Computed values

Sn2Re2AsS7 (space group Cm), middle pair
functional: PBE+D3(BJ)
DOS near E_F (about ±0.4 eV): 0.284 states/eV per atom
defect–defect interaction energy (negative if attractive): 0.165 eV

(010)-oriented Al5GaSb6 surface (space group Cm), 19.8 Å film
functional: DFT (PBE)
E_surf: 0.57 J/m2

(110)-oriented BSb surface (space group F-43m), 7.5 Å film
functional: HSEsol
valence band maximum below the vacuum level: 5.25 eV

(10-10)-oriented TiTaC2 surface (space group R-3m), 5.4 Å film
functional: DFT (PBE)
remark: doubtful: it includes the strain energy of another functional's geometry
E_surf: 3.86 J/m2

Na3HF2 (space group C2/m), (001) surface, 6.3 Å film
functional: DFT-LDA
electron affinity: 1.04 eV

AuIn2, thin film exposing the (111) face, about 11 Å thick, with Al for the outermost In
functional: DFT-LDA
DOS near E_F (about ±0.2 eV): 0.387 states/eV per atom

(001)-oriented fcc Ti surface, 12.3 Å film
functional: DFT-LDA
DOS near E_F (about ±0.2 eV): 1.939 states/eV per atom

InAlSe2 (space group Cm), neutral Al-on-In antisite defect (site 1 of 3), 36-atom cell
functional: HSE06@PBE
calculated largest E_g near the Fermi energy: 1.810 eV
calculated energy gap between occupied and unoccupied states: 1.810 eV

(001)-oriented ZnSnO3 surface (space group C2/m), 12.0 Å film
functional: DFT (PBE)
calculated minimum direct band gap: 1.602 eV
experimental value: bulk ZnSnO3 (R-3): band gap = 3.7 eV (powder, optical absorption)

W2Mo (space group I4/mmm), (001) surface, 18.9 Å film
functional: DFT (PBEsol)
average nearest-neighbor distance: 2.686 Å
height difference between the highest and lowest nuclei in the film: 16.97 Å
separation of the closest pair of atoms: 2.616 Å

AuCuSn8 (space group C222)
functional: DFT (PBEsol)
lowest zone-centre optic mode frequency (negative when imaginary): 33.36 1/cm

(010)-oriented HfTiO4 surface (space group P21/m), 5.8 Å film
functional: DFT (PBE)
electron affinity: 3.40 eV